Computed values

CuPt-ordered InGaAs2 in R3m
functional: DFT (PBEsol)
lattice parameter a: 4.155 Å
c lattice constant: 20.43 Å
crystal density: 5.454 g/cc
mean nearest-neighbour (NN) spacing: 2.499 Å

ordered Mg₀.₆Zn₀.₄S in C2/m
functional: DFT (PBEsol)
mean bond length between the S site and its 6 nearest neighbours: 2.560 Å

ordered In₀.₅Ga₀.₅P₀.₅Sb₀.₅ in R3m, (0001)-plane biaxial strain: -0.75%
functional: MACE-MPA-0 (machine-learned potential)
volume per atom: 28 A^3/atom

LaScNb₂O₈ in C2, lattice parameters set to LaYNb₂O₈ values
functional: DFT (PBE)
effective mass of electrons: 1.61 m₀

wurtzite indium arsenide in P6₃mc
functional: DFT (r2SCAN)
Debye temperature from elastic wave velocities: 247.4 K
lab value: InAs (F-43m): Debye temperature = 249 K (bulk value)

Sr₂TiSnO₆ in P4/mmm
functional: SevenNet-0 (machine-learned potential)
volume per atom: 13 A^3/atom

In₂AlN₂As in P3m1
functional: DFT (PBE)
mean density of states in a window of roughly ±0.2 eV centred on EF: 0.213 states/eV per atom

Sc6GaN7 in R-3m
functional: PET-OMAD-S (machine-learned potential)
volume per atom: 11 A^3/atom

Mg₆S₃SeTe₂ in P3m1
functional: PET-OMat-S (machine-learned potential)
formation energy per atom: -1.2 eV atom⁻¹

Sr₂PbTi₃O₉ in P4/mmm, (001)-plane biaxial strain: +0.5%
functional: DFT (r2SCAN)
lattice parameter a: 3.941 Å
c lattice constant: 11.73 Å
crystal density: 6.106 g/cc
mean nearest-neighbour (NN) spacing: 2.121 Å
shortest Ti–neighbor distance in the first coordination shell: 1.946 Å
longest center-to-vertex distance in the Ti coordination polyhedron: 1.971 Å

InY6Li in P-6m2
functional: vdW-DF2
calculated bandgap: 0.0 eV

ZrGe₃O₈ in Cm
functional: PW91
remark: doubtful: it includes the strain energy of another functional's geometry
formation energy per atom: -1.9 eV atom⁻¹

zirconia in P4₂/nmc
functional: DFT-LDA
remark: without LO-TO splitting
top zone-centre optical mode: 662 1/cm
lab value: highest zone-centre phonon = 648 cm⁻¹ (tetragonal, powder, Raman spectroscopy)

ordered W₀.₇₅Mo₀.₂₅Te₂, sheet
functional: HSE06@PBE
calculated minimum direct band gap: 1.630 eV

TiSi₂O₆ in C222, at 12 GPa
functional: DFT (PBE)
volume per atom: 15 A^3/atom

zinc oxide
functional: PBE+D3(BJ)
remark: doubtful
low-frequency dielectric constant: 10
lab value: static permittivity = 8.5 (wurtzite, 298 K)

TlIn₂ in P6/mmm, lattice parameters set to TlBi₂ values
functional: DFT (PBEsol)
isotropically averaged Drude plasma energy: 7.118 eV
ħω_p,ab: 7.047 eV
ħω_p,c: 7.257 eV
ρ0λ averaged over transport directions: 10.84 10⁻¹⁶ Ω m²
(ρλ)_ab: 10.92 10⁻¹⁶ Ω m²
(ρλ)_c: 10.68 10⁻¹⁶ Ω m²

BiNbSe₄ in Cmmm
functional: DFT (PBEsol)
formation energy per atom: -0.3 eV atom⁻¹

Cu2O in Pn-3m, at 3 GPa
functional: LDA (VWN)
calculated minimum direct band gap: 0.643 eV
lab value: Cu2O (Pn-3m) at ambient pressure: band gap = 2.16 eV

ordered W₀.₅Mo₀.₅Se₂, sheet
functional: HSE06@PBE
calculated minimum direct band gap: 2.004 eV

ordered Hg₀.₅Zn₀.₅CO₃ in R-3
functional: r²SCAN+D4
calculated minimum direct band gap: 2.781 eV

Nd₂NiO₄ in I4/mmm, at 9 GPa
functional: r²SCAN+rVV10
remark: not the ground state
calculated bandgap: 0.0 eV

Hg3SSeTe in P3m1
functional: DFT (PBEsol)
crystal density: 7.905 g/cc
mean nearest-neighbour (NN) spacing: 2.643 Å
lattice parameter a: 4.360 Å
c lattice constant: 21.44 Å
mean bond length between the Hg site and its 4 nearest neighbours: 2.678 Å

WSTe, sheet
functional: hybrid DFT (HSE06)
calculated minimum direct band gap: 2.193 eV

Pb₂SbNbO₆ in Pmm2
functional: DFT (r2SCAN)
calculated bandgap: 0.8 eV

AlGaHfMoO8 in Cm, +2.4% biaxial strain in the (010) plane
functional: vdW-DF-C09
E(ε) − E(0): 13.52 meV/atom
average of the two in-plane principal stresses (tension taken as positive): 6.892 GPa

Ni₂NCl in P4₂
functional: SevenNet-l3i5 (machine-learned potential)
bulk modulus: 105 GPa

TiIn in R-3m
functional: DFT (r2SCAN)
mean density of states in a window of roughly ±0.2 eV centred on EF: 1.004 states/eV per atom
mean Fermi speed: 2.888 10⁵ m/s

L10 MnNi, at 9 GPa
functional: DFT (PBE)
remark: doubtful: the run may have ended in a false, metastable or unconverged electronic or spin state
volume change: -5.306 %

indium nitride in F-43m, uniaxially strained by +1% along [111]
functional: DFT (PBE)
lowest zone-centre optic mode frequency (negative when imaginary): 430.8 1/cm

PbSiGe2 in R3m
functional: MS2
mean density of states in a window of roughly ±0.2 eV centred on EF: 0.118 states/eV per atom

δ-vanadium nitride
functional: GFN1-xTB (tight binding)
volume per atom: 8 A^3/atom
lab value: volume = 8.77 Å³/atom (diffraction)